Computed values

[DFT-PBEsol] cotunnite-type CaH2 (Pnma): Debye temperature derived from elastic moduli = 605.8 K
[vdW-DF2] IrPt (I4_1/amd): Debye temperature derived from elastic moduli = 277.4 K
[DFT-PBEsol] ordered K0.5Na0.5NbO3 (Amm2): Debye temperature derived from elastic moduli = 518.6 K; vs experiment: K0.5Na0.5NbO3 (alloy, Amm2): Debye temperature = 513.1 K (from elastic constants, ultrasonic interferometry at 2.7-10.8 GPa)
[SevenNet-0 (machine-learned potential)] NbNiSi (Imm2): Debye temperature derived from elastic moduli = 347.9 K
[GFN1-xTB (tight binding)] Ga4NP2As (Pm): Debye temperature derived from elastic moduli = 355.4 K
[DFT-r2SCAN] Pd2Al (C2/m): Debye temperature derived from elastic moduli = 338.5 K
[DFT-PBEsol] TiNbRh6Pb4 (Cmmm): Debye temperature derived from elastic moduli = 208.5 K
[DFT-r2SCAN] BeCo2Si (P4/mmm): Debye temperature derived from elastic moduli = 705.5 K
[DFT-PBEsol] Ru7In3 (C2/m): Debye temperature derived from elastic moduli = 295.9 K
[MACE-MPA-0+D3(BJ) (machine-learned potential)] SrScAgTe3 (C2/m): Debye temperature derived from elastic moduli = 204.6 K
[DFT-PBEsol] ordered Mg0.5Cd0.5Se (P-4m2): Debye temperature derived from elastic moduli = 204.3 K
[vdW-DF2] Hg2SiS4 (I-42m): Debye temperature derived from elastic moduli = 177.8 K